First-principles data

At the GW (G0W0@HSE06) level, BaPb2O3 (C2/c) (at 2 GPa) shows a calculated direct gap Eg,dir of 3.047 eV and a median photon energy of the optical transitions of 6.537 eV.
According to PBEsol, Cu2LiNa2FrP2 (C2/m, monoclinic) has a lowest photon energy hν with α ≥ 10 μm⁻¹ of 1.378 eV, a reflectivity at 589 nm of 34.43 %, an optical constant n at 589 nm of 3.320, a k at 589 nm of 1.261, an optical constant n at 193 nm of 1.210 and a k at 193 nm of 1.353.
According to HSE06, In4AsPSb2 (I-4, tetragonal) has a lattice parameter along the a axis of 6.279 Å, a c-axis lattice parameter of 12.50 Å, a crystal density of 5.450 g/cm3, an average nearest-neighbor distance ⟨dNN⟩ of 2.650 Å, a smallest first-neighbour distance of phosphorus of 2.581 Å and a first-shell P bond distance (max.) of 2.581 Å.
According to PET-OMat-S (machine-learned potential), Al2InNP2 (P3m1, trigonal) has a lowest Γ-point phonon frequency excluding acoustic modes (imaginary reported as negative) of 39.50 cm⁻¹.
According to SevenNet-l3i5+D3(BJ) (machine-learned potential), C4H6AuF6N2P (Pa-3, cubic) has a mean atomic volume of 11.9 Å³/atom. Measurements on it find a volume of 11.80 Å³/atom (90 K, diffraction).
At the PBEsol+DMFT level, CuZrF6 (R-3) shows a maximum dynamically screened moment of a d shell in the paramagnetic state of 0.959 Bohr magnetons and a largest instantaneous d-shell magnetic moment of 0.982 Bohr magnetons.
According to PET-OMAD-S (machine-learned potential), RhAgK2Cl6 (Fm-3m, cubic) has a lowest Γ-point phonon frequency excluding acoustic modes (imaginary reported as negative) of -63.58 cm⁻¹.
At the PBEsol level, In5Co4Fe (P4/mmm, tetragonal) (-0.8% [110] uniaxial strain) shows a mean atomic volume of 14.7 Å³/atom.
At the TASK level, InScBr6 (Fm-3m, cubic) (remark: doubtful) shows a hole conductivity effective mass (directional harmonic mean) of 1.368 m₀.
At the HSE06 level, Cr5Al2CN2 (R-3m) (spins alternating (11-20) planes) (remark: doubtful: it includes the strain energy of another functional's geometry) shows a total energy with respect to the ferromagnetically initialized calculation of -181.1 meV per Cr atom.
At the PBEsol level, SnAlCo2 (P4/mmm, tetragonal) (P4/mmm ordering, 67% unlike pairs) shows a lattice parameter along the a axis of 4.171 Å, a c-axis lattice parameter of 3.015 Å, a crystal density of 8.345 g/cm3 and an average nearest-neighbor distance ⟨dNN⟩ of 2.573 Å.
At the HSE06+D3(BJ) level, C2F6Hg2O6S2 (P-1) (at 1.5 GPa) shows a calculated direct gap Eg,dir of 5.009 eV.
At the vdW-DF-C09 level, IrV3TiZr (R3m, rhombohedral) shows an electronic DOS in a window of about ±0.2 eV centered on the Fermi energy of 0.601 states/eV per atom.
At the LDA level, Ni2Cu4Ti2B (I4/mmm, tetragonal) (keeping the Ti2Rh4Ni2B lattice) shows an electronic DOS in a window of about ±0.2 eV centered on the Fermi energy of 1.392 states/eV per atom, a DOS spin polarization near EF of 7.74 % and a largest single-site spin moment (m_max) of 0.340 Bohr magnetons.
According to PBEsol, SnIr2LaSi (I4mm, tetragonal) has an elastic tensor component C33 of 184.1 GPa, an elastic tensor component C44 of 89.17 GPa, a Poisson's ratio (Hill) of 0.254, a longitudinal wave velocity of the polycrystalline aggregate of 4.632 km s⁻¹, a polycrystalline transverse sound velocity of 2.661 km s⁻¹ and an elastic Debye temperature θD of 327.8 K.
At the r²SCAN level, Fe4Co2PtNi3 (Amm2) shows a mean atomic volume of 11.7 Å³/atom.
According to PBEsol, LuRbTe2 (P6_3/mmc, hexagonal) has a conduction-band effective mass of 0.43 m₀.
At the RS-DDH+SOC level, C10H10Br4N2Pt (C2/m) shows a calculated bandgap energy of 2.35 eV.
At the MACE-MPA-0 (machine-learned potential) level, Cr6HfP4 (P-6m2, hexagonal) shows a bulk modulus B of 173 GPa.
At the rSCAN level, baddeleyite-type HfO2 (under +3% shear between [010] and [001]) shows a hole conductivity effective mass (directional harmonic mean) of 2.500 m₀.
At the AM05 level, Y2AsSb (P3m1, trigonal) shows an electronic DOS in a window of about ±0.2 eV centered on the Fermi energy of 0.174 states/eV per atom.
At the r²SCAN level, Al3Ag7 (C2/m, monoclinic) shows a smallest first-neighbour distance of aluminum of 2.768 Å and a first-shell Al bond distance (max.) of 2.966 Å.
According to HSE06, BaSr2MgTe4 (P2/m) has a calculated bandgap energy of 2.14 eV.
At the vdW-DF2 level, CrSrO2 (P4/mmm, tetragonal) (biaxial ε∥ = +1%, (100) plane) shows a net spin moment of 0.00 Bohr magnetons per atom.
At the HSE06+D3(BJ) level, SnTiS2Se2 (Cm, monoclinic) (-0.8% [010] uniaxial strain) shows an electronic DOS in a window of about ±0.2 eV centered on the Fermi energy of 0.091 states/eV per atom, a strain energy per atom of 0.592 meV per atom and a uniaxial tensile stress (negative in compression) of -0.923 GPa.
At the WC level, MgCu3 (Pm-3m, cubic) (keeping the Cu3Ag lattice) shows a calculated bandgap energy of 0.00 eV.
At the WC level, Al5Ni3PtIr (P4mm, tetragonal) shows an electronic DOS in a window of about ±0.2 eV centered on the Fermi energy of 0.341 states/eV per atom.
At the PET-OMAD-S (machine-learned potential) level, Cd4AuPt3 (P4/mmm, tetragonal) shows a bulk modulus B of 143 GPa.
According to PET-MAD-S 1.6 (machine-learned potential), AuPdV2S4 (P312, trigonal) has an enthalpy of formation of -0.86 eV atom⁻¹.
At the TM level, ZrMgTe2 (P6_3/mmc, hexagonal) (under 0.5 GPa pressure) shows a mean atomic volume of 24.4 Å³/atom.
At the RS-DDH level, C10H8N2 (P2_1/c, monoclinic) (under uniaxial strain of +3% in the [001] direction, other dimensions fixed) shows a calculated direct gap Eg,dir of 5.880 eV.
At the GFN1-xTB (tight binding) level, NiCu6 (C2/m) (+0.75% uniaxial strain along [010]) shows a strain energy per atom of 0.152 meV per atom and a uniaxial tensile stress (negative in compression) of 0.315 GPa.